HSE06@PBE run on InGaAlAs3 (11-20) (space group P3m1), 6.2 Å film finished: calculated smallest direct gap = 1.224 eV
DFT (PBE) run on ordered Sn0.5Si0.5O2 (100) (space group Pmn2_1), 7.4 Å film finished: calculated smallest direct gap = 0.418 eV
HSE06 hybrid DFT run on PbSn3O4 (space group Pmm2), sheet, 2 layers finished: calculated smallest direct gap = 2.388 eV
r2SCAN+D3(BJ)-ATM run on KSrCO3F (space group P-6m2) finished: calculated smallest direct gap = 4.751 eV [experimental value: optical gap = 6.36 eV (single crystal, UV transmission cut-off wavelength)]
DFT (PBEsol) run on YScN2 (010) (space group C2/m), 8.3 Å film finished: calculated smallest direct gap = 0.273 eV
DFT (PBE) run on ordered Zr0.5Ti0.5O2 (100) (space group Pmn2_1), 3.9 Å film finished: calculated smallest direct gap = 4.240 eV [experimental value: bulk Zr0.5Ti0.5O2 (alloy, Pbcn): band gap = 3.65 eV (diffuse reflectance at room temperature)]
HSE06@PBE run on ordered Sb2S1.5Te1.5 (space group Cm) finished: calculated smallest direct gap = 0.542 eV
DFT (PBE) run on magnesium metasilicate (space group C2/m) finished: calculated smallest direct gap = 4.783 eV [experimental value: MgSiO3 (enstatite, Pbca): band gap = 8.8 eV (300 K, normal-incidence specular reflectance)]
PBE+D3(BJ) run on ordered Ge0.5Si0.5O2 (space group Cmmm) finished: calculated smallest direct gap = 2.957 eV
PBE+D3(BJ) run on cuprous chloride (space group P4_2/ncm), sheet, 2 layers finished: calculated smallest direct gap = 2.351 eV [experimental value: bulk CuCl (F-43m): band gap = 3.4 eV]
rVV10 run on Cd2AsPSe6 (space group R3) finished: calculated smallest direct gap = 0.808 eV
HSE06 hybrid DFT run on BeZnO2 (space group P3m1), (11-20) surface, 8.9 Å film finished: calculated smallest direct gap = 4.079 eV
DFT (PBE) run on tetragonal WO3 (space group P4/ncc), (100) surface, 5.3 Å film finished: calculated smallest direct gap = 2.722 eV [experimental value: bulk WO3 (P21/c): smallest direct gap = 3.5 eV (direct optical gap, photoelectrochemical)]
HSE06 hybrid DFT run on ordered Sc0.5Al0.5N (11-20) (space group P3m1), 10.0 Å film finished: calculated smallest direct gap = 3.216 eV
PBE+D3(BJ) run on lead monoxide (space group Pmn2_1), sheet, 1 layer finished: calculated smallest direct gap = 2.467 eV [experimental value: bulk PbO (P4/nmm): smallest direct gap = 2.84 eV (300 K, optical absorption)]
HSE06@PBE run on B4N3P (space group R-3m), sheet, 5 layers finished: calculated smallest direct gap = 4.053 eV
PBE0@PBE run on MgZnO2 (space group R-3m) finished: calculated smallest direct gap = 5.580 eV [experimental value: MgZnO2 (alloy, P63mc): band gap = 4.5 eV (film)]
HSE03 run on InGa2As3 (space group Imm2), (010) surface, 12.5 Å film finished: calculated smallest direct gap = 1.314 eV
DFT (PBE) run on ordered Zr0.5Ti0.5S2 (010) (space group P2_1/m), 5.5 Å film finished: calculated smallest direct gap = 0.569 eV
LAK run on ordered Mg0.5Cd0.5Te (11-20) (space group R3m), 9.3 Å film finished: calculated smallest direct gap = 2.405 eV
HSE06@PBE run on thallium gallium telluride (100) (space group I4/mcm), 8.4 Å film finished: calculated smallest direct gap = 1.437 eV
DFT (PBEsol) run on yttrium tantalate (100) (space group I-4m2), 8.0 Å film finished: calculated smallest direct gap = 3.933 eV [experimental value: bulk YTaO4 (C2/c): band gap = 5.0 eV (transmittance)]
PBE0@PBE run on ordered AlP0.75As0.25 (010) (space group Cm), 3.9 Å film finished: calculated smallest direct gap = 3.719 eV
HSE06@PBE run on In4Se3S (space group Cm), sheet, 2 layers finished: calculated smallest direct gap = 1.780 eV